Compound	Space group	Case	Method	Remark	Result	lab value
Zr27O49	P3m1	(11-20)-plane biaxial strain: -0.8%	r²SCAN	-	unit-cell parameter a 3.564 Å; lattice parameter c 78.95 Å; mass per unit volume 6.158 g/cm3; mean nearest-neighbor separation 2.164 Å; minimum distance from O to its nearest neighbors 2.074 Å; first-shell O bond distance (max.) 2.593 Å	-
YFeIrSi2	I-4m2	(001)-plane biaxial strain: -1%	optB88-vdW	-	near-Fermi-level density of states (DOS, window half-width ≈ 0.2 eV) 0.467 states/eV per atom	-
C6H8O4	P1	-	rVV10	doubtful	hole effective mass (harmonic mean over directions) 4.840 m₀	-
NaBaLaBr6	P3	-	MACE-MPA-0 (machine-learned potential)	-	volume 31.3 A^3/atom	-
1T-palladium diselenide	P-3m1	-	HSE12s	-	volume 20.2 A^3/atom	PdSe2 (Pbca): volume 21.20 Å³/atom (diffraction)
lead zirconate (PbZrO3)	R-3c	sheared by +4.5% between the [1-100] and [0001] axes	HSE06+BSE	-	reflectivity at 589 nm 20.27 %; index of refraction at 589 nm 2.638	unstrained PbZrO3 (Pbam): refractive index 2.16 (at 589 nm, least principal value)
Sn4SSe2Te	I-4m2	-	MGGAC	-	calculated VBM–CBM gap 0.00 eV	-
NbAu	Pnma	-	GGA-PBEsol	-	lowest q = 0 optical phonon frequency ν_opt (minus sign if imaginary) 30.28 1/cm	-